1. triclinic manganese sulphate (space group P-1): r²SCAN+U ΔEf -1.83 eV atom⁻¹; vs observed: MnSO4 (Cmcm): formation enthalpy = -254.18 kcal/mol (298 K, calorimetry)
2. monoclinic La2Ni2I (space group P2/m), no spin: DFT-r2SCAN ΔEf -0.73 eV atom⁻¹
3. rhombohedral Tl2GeTe2 (space group R-3m): DFT-HSE06 calculated energy gap 0.08 eV
4. rhombohedral NbSBr (space group R3m): DFT-r2SCAN volume per atom 22.9 Å³/atom
5. tetragonal RbTlSe2 (space group I4/mcm): DFT-PBE volume per atom 33.3 Å³/atom
6. hexagonal GdMgZn (space group P-62m): DFT-PBE volume per atom 23.4 Å³/atom
7. tetragonal BaB2Se4 (space group I422): DFT-PBE ΔEf -0.72 eV atom⁻¹
8. rhombohedral KPtBe2 (space group R-3m): r²SCAN+rVV10 ΔEf -0.28 eV atom⁻¹
9. tetragonal La2TiO4S (space group P4/nmm): r²SCANh calculated lowest direct bandgap 2.30 eV, ρ 5.66 g/cm3, energy relative to competing phases 43 meV per atom
10. rhombohedral PbTiF6 (space group R-3), no spin: DFT-r2SCAN ρ 5.91 g/cm3, cohesive energy 4.88 eV atom⁻¹
11. monoclinic Na2Ag2SnO4 (space group C2/m): DFT-r2SCAN ρ 5.38 g/cm3, energy relative to competing phases 145 meV per atom, cohesive energy 3.69 eV atom⁻¹
12. monoclinic Rb2KTaSe4 (space group C2/c): DFT-r2SCAN ρ 3.84 g/cm3, cohesive energy 3.87 eV atom⁻¹
13. monoclinic Ag2VO4 (space group C2/m): DFT-HSE06 calculated energy gap 1.01 eV
14. orthorhombic dirubidium tungstate (space group Cmcm): DFT-PBE ρ 4.31 g/cm3, energy relative to competing phases 2 meV per atom, cohesive energy 5.42 eV atom⁻¹
15. dittmarite-type KMnPO4·H2O: r²SCAN+U+rVV10 magnetization M 0.00 μB/atom
16. Zr2Si (space group I4/mcm): DFT-r2SCAN volume per atom 19.4 Å³/atom; vs observed: volume = 19.29 Å³/atom (diffraction)
17. orthorhombic Rb2CuSb (space group Cmcm): HSEsol volume per atom 35.2 Å³/atom
18. monoclinic KAu2BiP2 (space group C2/c): r²SCAN+rVV10 ρ 7.89 g/cm3, energy relative to competing phases 117 meV per atom, cohesive energy 3.23 eV atom⁻¹
19. xenotime-type lutetium orthoarsenate: DFT-r2SCAN ΔEf -2.58 eV atom⁻¹
20. monoclinic Cu4PtO5 (space group P2/m): DFT-r2SCAN highest magnetic moment on any atom 0.65 Bohr magnetons, magnetisation μ0M 0.00 T, lowest energy among non-FM spin configurations, referenced to FM -31 meV per magnetic atom
21. hexagonal CsTiBO4 (space group P63mc): DFT-r2SCAN magnetization M 0.00 μB/atom
22. monoclinic Pd2IBrCl2 (space group Pc): r²SCAN+rVV10 volume per atom 25.2 Å³/atom
23. tetragonal LuCl2 (space group P42/mnm): DFT-r2SCAN volume per atom 25.5 Å³/atom
24. rhombohedral Sr2BN2H (space group R-3m): DFT-HSE06 calculated energy gap 4.05 eV